Computed values

At the DFT (LDA) level, orthorhombic MgGeN2 (space group Pna21) (+2% biaxial strain in the (100) plane) shows an E$_{strain}$ of 8.442 meV atom⁻¹ and an average in-plane stress (σ$_{xx}$ + σ$_{yy}$)/2 (tensile > 0) of 5.886 GPa.
According to PET-OMAD-S+D3(BJ) (machine-learned potential), AgAlSSe (space group R3m) (+3% biaxial strain in the (0001) plane) has an E$_{strain}$ of 12.14 meV atom⁻¹ and an average in-plane stress (σ$_{xx}$ + σ$_{yy}$)/2 (tensile > 0) of 3.224 GPa.
At the DFT (r2SCAN) level, wurtzite ZnS (space group P63mc) shows an elastic tensor component C$_{33}$ of 155.6 GPa, an elastic tensor component C$_{44}$ of 30.21 GPa, a Poisson's ratio (Voigt–Reuss–Hill average) of 0.303, a v$_{L}$ (polycrystal) of 5.538 km s⁻¹, an aggregate shear-wave velocity V$_{S}$ of 2.941 km s⁻¹ and a θ$_{D}$ from elastic constants of 364.0 K. As measured, it has a C33 of 138 GPa (single crystal, ultrasonic), a C44 of 28.6 GPa and a Poisson's ratio of 0.31 (single crystal). As measured, ZnS (F-43m) has a transverse speed of sound of 2.776 km/s (295 K, Voigt-Reuss-Hill average of measured elastic constants). As measured, ZnS (phase not stated) has a Debye temperature of 336 K. As measured, ZnS (sphalerite, F-43m) has a longitudinal speed of sound of 5.38 km/s (isotropic polycrystal average).
At the rev-vdW-DF2 level, GeBi$_{3}$SbTe$_{7}$ (space group P3m1) (-1.2% uniaxial strain along [11-20]) shows a hole effective mass (harmonic mean over directions) of 0.072 m0, an E$_{strain}$ of 0.793 meV atom⁻¹ and a stress along the uniaxial loading direction (positive for tension) of -0.630 GPa.
According to DFT (PBE), Ti8Si5Ge3 (space group Pm) (+3% uniaxial strain along [010], other dimensions held) has a mean NN distance of 2.620 Å, a minimum distance from Ti to its nearest neighbors of 2.605 Å and a maximum first-shell Ti–neighbour separation r$_{max}$ of 3.124 Å.
At the DFT (r2SCAN) level, B2 VFe (remark: doubtful) shows a magnetic moment per atom of 0.34 μB per atom. In experiments on VFe (Pm-3m), the net moment is 0.41 μB/atom (roughly).
According to PBE+D3(BJ), WSe$_{3}$ (space group Pm$\bar{3}$m) has a ΔE$_{f}$ of 0.32 eV atom⁻¹.
At the Stillinger-Weber (force field) level, Si (space group I-43m) (+3.6% uniaxial strain along [001], other dimensions held) shows an E$_{strain}$ of 12.87 meV atom⁻¹ and a stress along the uniaxial loading direction (positive for tension) of 4.908 GPa.
According to hybrid DFT (HSE06), a sheet of ZrSnSe4 (-1.5% biaxial strain in its plane) has a calculated band-gap energy of 0.23 eV.
At the RPBE level, rock-salt AgCl (space group Fm-3m) (-1.5% biaxial strain in the (110) plane) shows an E$_{strain}$ of 1.391 meV atom⁻¹ and an average in-plane stress (σ$_{xx}$ + σ$_{yy}$)/2 (tensile > 0) of -0.455 GPa.
According to DFT (PBE), SnSi$_{3}$CGe$_{3}$ (space group Pmm2) has a DOS near E$_{F}$ (about ±0.2 eV) of 0.189 states/eV per atom.
According to PET-OMat-S (machine-learned potential), Ca$_{2}$TiMnO$_{6}$ (space group P4/mmm) (remark: without LO-TO splitting) has a top zone-centre optical mode of 790 cm-1.